DFT results

compound	symmetry	case	method	remark	result	experiment
MoPt2Ag	P4/mmm, no. 123	-	DFT (PBEsol)	-	elastic constant C13 170.1 GPa; elastic constant C33 306.0 GPa; elastic constant C44 97.83 GPa; Drude plasma energy (mean over directions) 5.844 eV; Drude plasma energy (in the basal plane) 6.073 eV; Drude plasma energy (along c) 5.357 eV	-
Ni2B	I4/mcm	-	HSE03	-	volume 8.5 Å³ per atom	volume 8.82 Å³/atom (diffraction)
CuCd2As2O8	P-1	-	TPSSh	-	net moment 0.08 μB per atom	-
CuAuCdGeS3Te	P1, no. 1	pressure: 4 GPa	hybrid DFT (HSE06)	doubtful: two programs disagree under PBEsol	calculated band gap 1.16 eV	-